- ScCuAsCl (space group R3m), sheet, 3 layers: optB88-vdW electronic DOS in a window of about ±0.2 eV centered on the Fermi energy 0.945 states/eV per atom
- RuRe (11-20) surface (space group R-3m), 9.5 Å film: PBEsol+SOC electronic DOS in a window of about ±0.2 eV centered on the Fermi energy 1.009 states/eV per atom
- CrSi2 (space group I4/mmm), (110) surface, 8.6 Å film: DFT (PBE) (remark: doubtful) electronic DOS in a window of about ±0.2 eV centered on the Fermi energy 0.699 states/eV per atom
- Pd4Co3 (space group C2/m): DFT (PBEsol) electronic DOS in a window of about ±0.2 eV centered on the Fermi energy 0.983 states/eV per atom, near-EF spin polarization -73.77 %, highest spin magnetic moment among all atomic sites 1.905 μB
- Ag (space group R-3m), (10-11) surface, 9.8 Å film: DFT (PBEsol) electronic DOS in a window of about ±0.2 eV centered on the Fermi energy 0.281 states/eV per atom
- Ni: DFT (PBEsol) electronic DOS in a window of about ±0.2 eV centered on the Fermi energy 1.618 states/eV per atom, ⟨vF⟩ 2.964 10⁵ m/s, near-EF spin polarization -79.58 %, highest spin magnetic moment among all atomic sites 0.708 μB; vs experiment: ordered moment 0.6 μB (for Ni, reduced to saturation at 0 K)
- Pt4InSb (space group C2/m), (010) surface, 4.0 Å film: r2SCAN meta-GGA electronic DOS in a window of about ±0.2 eV centered on the Fermi energy 0.491 states/eV per atom
- NaCl-type SnSb: DFT (PBEsol) electronic DOS in a window of about ±0.2 eV centered on the Fermi energy 0.443 states/eV per atom, ⟨vF⟩ 13.60 10⁵ m/s
- L21 Zn2AgAu (1 1 0) surface, 8.8 Å film: WC electronic DOS in a window of about ±0.2 eV centered on the Fermi energy 0.297 states/eV per atom
- TaHfSi2 (11-20) surface (space group R-3m), 7.3 Å film: DFT (PBE) electronic DOS in a window of about ±0.2 eV centered on the Fermi energy 0.518 states/eV per atom
- SnInAg (space group Amm2): r2SCAN meta-GGA (remark: doubtful) electronic DOS in a window of about ±0.2 eV centered on the Fermi energy 0.325 states/eV per atom
- TiSi, (100) film, about 11 Å thick, with Hf for the outermost Ti: DFT (PBE) (remark: doubtful) electronic DOS in a window of about ±0.2 eV centered on the Fermi energy 0.593 states/eV per atom